Simulation summary

CaCdCl4, free-standing 2D crystal / HSE06@PBE / ionization potential (IP) 9.02 eV
Cu2ZnGeSe4 (space group I-4), -4.5% biaxial strain in the (100) plane / CHGNet 0.3.0 (machine-learned potential) / strain-induced change in total energy 7.963 meV per atom / half-trace of the in-plane stress tensor (compression negative) -1.359 GPa
MgCoO2 (space group No. 156) / CHGNet 0.3.0 (machine-learned potential) (remark: not the ground state) / lowest zone-center optical phonon frequency (negative if imaginary) 73.83 cm-1
Au2ZnSnS4 (space group No. 121), keeping the Au2ZnSnSe4 lattice / r2SCAN / ⟨dNN⟩ 2.531 Å / average nearest-neighbor distance at the 4-coordinate S site 2.569 Å
Zr2GeSiO8 (space group No. 160), under 6 GPa pressure / PBE / ΔV/V0 -5.410 %
LiNO3 (space group No. 167) / SevenNet-0 (machine-learned potential) / average volume per atom 10.1 Å³/atom
ErNi4Ag (space group F-43m), -1.5% biaxial strain in the (001) plane / PBEsol / average volume per atom 13.2 Å³/atom
alpha-BeI2 (space group Ibam) / rev-vdW-DF2 / average volume per atom 34.1 Å³/atom [lab value: volume 34.29 Å³/atom (diffraction)]
SnSi5Ge6 (space group No. 25), uniaxial strain ∥ [100]: -1.5% / PBEsol / longest Ge–neighbour distance in the first coordination sphere 2.608 Å / average transverse strain 0.299 %
TiNF (space group No. 216), keeping the HfNF lattice / PBE (remark: without LO-TO splitting) / top zone-centre optical mode 405 cm-1
NbVN2 (space group Pmm2), -0.8% biaxial strain in the (001) plane / r2SCAN / D(E) averaged from about 0.2 eV below to about 0.2 eV above EF 0.112 states/eV per atom / strain-induced change in total energy 2.990 meV per atom / half-trace of the in-plane stress tensor (compression negative) -6.224 GPa
Cs2SiF6 (space group No. 225) / r²SCAN+D3(BJ)-ATM / low-frequency dielectric constant 4.7
Sn3Si5C4Ge4 (space group P3m1), at 5 GPa / r2SCAN / average volume per atom 16.9 Å³/atom
baddeleyite (ZrO2) / HSE06+D3(BJ)-ATM / calculated smallest valence-to-conduction band gap at the same k-point 5.239 eV [lab value: smallest direct gap 5.3 eV (monoclinic, electron energy loss spectroscopy)]
PtNiSi2 (space group No. 26) / PBE / DOS(EF) 0.240 states/eV per atom
HfS3, free-standing 2D crystal, keeping the TiS3 lattice / LDA / EA 5.32 eV
SrFe2TiO6 (space group No. 155) / PBEsol / D(E) averaged from about 0.2 eV below to about 0.2 eV above EF 0.438 states/eV per atom / DOS spin polarization near EF -71.47 % / maximum local spin moment 2.589 Bohr magnetons
InGaO3 (space group No. 161), uniaxial strain ∥ [0001]: +4.5% / HSE06@PBE / calculated smallest valence-to-conduction band gap at the same k-point 3.111 eV [lab value: unstrained InGaO3 (β-Ga2O3 type, C2/m): band gap 3.3 eV (approximate)]
ZrWC2 (space group No. 166) / PBE / D(E) averaged from about 0.2 eV below to about 0.2 eV above EF 0.288 states/eV per atom / mean Fermi velocity ⟨vF⟩ 5.919 10⁵ m/s
LiNiO2 (space group No. 123), keeping the LiTiO2 lattice / PBEsol / elastic stiffness coefficient c12 76.04 GPa / elastic stiffness coefficient c13 66.68 GPa / elastic stiffness coefficient c33 273.5 GPa / elastic stiffness coefficient c44 101.6 GPa / polycrystalline Poisson's ratio ν (Hill average) 0.236 / isotropic aggregate VP 6.686 km s⁻¹
BaCd3O4 (space group Pm-3m) / MACE-MPA-0 (machine-learned potential) / formation energy per atom -1.35 eV/atom
Al2AsPO8 (space group No. 82), (001) biaxial strain, ε∥ = +2.4%, ε⊥ = 0 / PBEsol / strain-induced change in total energy 1.671 meV per atom / half-trace of the in-plane stress tensor (compression negative) 0.984 GPa
Cs2CuScCl6 (space group No. 164), (11-20)-plane biaxial strain: -1% / PBE / calculated energy band gap 1.59 eV
AlB3As4 (space group No. 215), (001)-plane biaxial strain: -1.5% / GFN1-xTB (tight binding) / strain-induced change in total energy 4.858 meV per atom / half-trace of the in-plane stress tensor (compression negative) -3.507 GPa
4H(b)-TaSe2 / PBE / D(E) averaged from about 0.4 eV below to about 0.4 eV above EF 0.531 states/eV per atom
half-Heusler TiPtSn, (001)-plane biaxial strain: -3% / PBE / strain-induced change in total energy 22.79 meV per atom / half-trace of the in-plane stress tensor (compression negative) -5.862 GPa
PdNi7Si4 (space group No. 164), under 5 GPa pressure / PBE / a-axis length 3.905 Å / unit-cell parameter c 10.16 Å / theoretical density 7.792 g cm⁻³ / ⟨dNN⟩ 2.336 Å / average nearest-neighbor distance at the 14-coordinate Pd site 2.657 Å
Sr2CuWO6 (space group No. 87), under 10 GPa pressure / PBE / average volume per atom 12.0 Å³/atom [lab value: Sr2CuWO6 (I4/m) at ambient pressure: volume 12.40 Å³/atom (diffraction)]
ordered Zr0.5Ti0.5N (space group No. 156), (0001)-plane biaxial strain: +1% / PET-OMAD-S (machine-learned potential) / average volume per atom 10.6 Å³/atom
ordered Mg0.5Zn0.5 (space group No. 227) / PBEsol / calculated energy band gap 0.00 eV [lab value: Mg0.5Zn0.5 (phase not stated): band gap 0 eV (metallic, no gap)]
MgAl2 (space group No. 139), under 4 GPa pressure / PET-OMat-S (machine-learned potential) / lowest zone-center optical phonon frequency (negative if imaginary) 183.6 cm-1
HfTa3O8 (space group No. 47) / PBEsol+U / calculated energy band gap 0.00 eV